PBEsol predicts that K2HgO2 (space group I4/mmm, no. 139) (-0.5% [110] uniaxial strain) has a lowest ω_opt(Γ) (< 0 if imaginary) of 81.92 cm-1, an average ε_∞ of 3.170 and a static refractive index n(0) averaged over directions of 1.780.
r²SCAN gives In2Ga4As5Sb (space group P3m1, no. 156) (+2% [11-20] uniaxial strain) a strain energy of 2.769 meV per atom and a uniaxial normal stress (compression negative) of 1.761 GPa.
MEAM (force field) gives Ni3Al4 (space group C2/m, no. 12) (remark: doubtful: it relaxed to a cell whose proportions differ from the given one's by over 8%) an incompressibility of 113 GPa.
GW (G0W0 from PBE) predicts that 2H-CuGaO2 (space group P63/mmc, no. 194) (-0.5% isotropic strain within the (0001) plane) has a calculated band-gap energy of 1.88 eV. In the lab, unstrained CuGaO2 (delafossite) shows an optical gap of 3.6 eV (direct absorption edge).
PW91 gives α-alane (AlH3) (-0.8% isotropic strain within the (0001) plane) an average electron effective mass of 0.31 m_e.
PW91 gives ScNaInHg (space group P4/nmm) a DOS near E_F (about ±0.2 eV) of 0.564 states/eV per atom.
PBE predicts that FeCo7 (space group Cmm2) (-2% uniaxial strain along [010]) has a DOS near E_F (about ±0.2 eV) of 0.871 states/eV per atom, a spin polarisation of the electronic states near the Fermi level of -63.28 %, a maximum local spin moment of 2.525 Bohr magnetons, a strain energy of 4.774 meV per atom and a uniaxial normal stress (compression negative) of -7.028 GPa.
PET-OMat-S (machine-learned potential) gives Co2PtPdSi4 (space group Pm, no. 6) a cell volume per atom of 13.4 Å³/atom.
PBE+D3(BJ) predicts that TaWSSe3 (space group P3m1, no. 156) (-1.5% [11-20] uniaxial strain) has a ⟨ε_⊥⟩ of 0.265 %.
PBEsol gives Pt2GeSi (space group P21/m, no. 11) (+1% isotropic strain within the (001) plane) a longest Pt bond length in the first coordination shell of 3.063 Å and a perpendicular strain ε_⊥ along the (001) normal of -1.039 %.
r²SCAN predicts that GaInSb2 (space group F-43m, no. 216) (remark: doubtful: it includes the strain energy of another functional's geometry) has a heat of formation of -0.21 eV atom⁻¹.
r²SCAN predicts that Sr2H2ClBr (space group P4mm) (+6.75% shear strain between [110] and [001]) has a calculated minimum direct band gap of 4.351 eV.
HSE06@PBE gives KTlF4 (space group I4/mcm, no. 140) a calculated band-gap energy of 4.17 eV.
PBE gives Sb2RuFeO6 (space group C2/m, no. 12) (P = 20 GPa) a cell volume per atom of 11.0 Å³/atom.
r2SCAN+rVV10 gives 1T-HfSe2 (+1.5% isotropic strain within the (0001) plane) a lowest ω_opt(Γ) (< 0 if imaginary) of 103.8 cm-1.
HSE06@PBE gives Mg2Zn2S3Se (space group Amm2, no. 38) (+2% isotropic strain within the (100) plane) a calculated minimum direct band gap of 2.836 eV.
MACE-MPA-0 (machine-learned potential) predicts that CrPtSe2 (space group P-3m1, no. 164) has a lowest ω_opt(Γ) (< 0 if imaginary) of -35.83 cm-1.
LDA predicts that Co3Ni3Cd2N2 (space group Pmmm) has a calculated band-gap energy of 0.00 eV.
PBEsol gives Pb2LaNbO6 (space group Fm-3m, no. 225) a hole effective mass (harmonic mean over directions) of 0.554 m_e.
r²SCAN gives Sc2TeSe (space group R-3m) a DOS near E_F (about ±0.2 eV) of 0.531 states/eV per atom.
PBE predicts that a sheet of HfZrP2Br2 (on the lattice of HfZrP2Cl2) (remark: doubtful) has a conduction band minimum below the vacuum level of 4.53 eV.
PBE predicts that PtSi (space group Pnma, no. 62) (same cell size and shape as NiSi) has a DOS near E_F (about ±0.4 eV) of 0.211 states/eV per atom.
GW (G0W0 from LDA) gives HfSSe (space group P2/m) (+1.5% biaxial strain in the (100) plane) a calculated minimum direct band gap of 1.331 eV.
LAK predicts that alpha-Sr3P2O8 (+2% [11-20] uniaxial strain) has a hole effective mass (harmonic mean over directions) of 2.197 m_e, a strain energy of 1.865 meV per atom and a uniaxial normal stress (compression negative) of 2.276 GPa.
PBEsol gives Heusler MnRu2Si a lowest ω_opt(Γ) (< 0 if imaginary) of 210.2 cm-1.
PBEsol predicts that Si3C2Ge (space group P3m1, no. 156) (P = 2 GPa) has a cell volume per atom of 12.7 Å³/atom.
r²SCAN gives NaPbVO4 (space group Pnma, no. 62) a calculated band gap on the k-point mesh, which may exceed the true gap (0 if below 0.1 eV) of 2.46 eV.
PBE gives InCuGa2O4 (space group P-6m2, no. 187) (+0.8% isotropic strain within the (10-10) plane) a strain energy of 1.514 meV per atom and a half-trace of the in-plane stress tensor (compression negative) of 2.391 GPa.
PBEsol predicts that CdZn3S3Se (space group Pm) (+1.5% biaxial strain in the (001) plane, other dimensions held) has a static k value of 9.8.
r²SCAN gives BaPbHf2O6 (space group Cm) an average electron effective mass of 0.92 m_e.
GFN1-xTB (tight binding) predicts that WS2 (space group Pa-3, no. 205) (P = 3 GPa) has a cell volume per atom of 17.0 Å³/atom. Measurements on WS2 (R3m) at ambient pressure find a volume of 17.74 Å³/atom (diffraction).
MEAM (force field) predicts that Ti (space group Im-3m) has an energy with respect to the hexagonal close-packed structure of 23.82 meV per atom.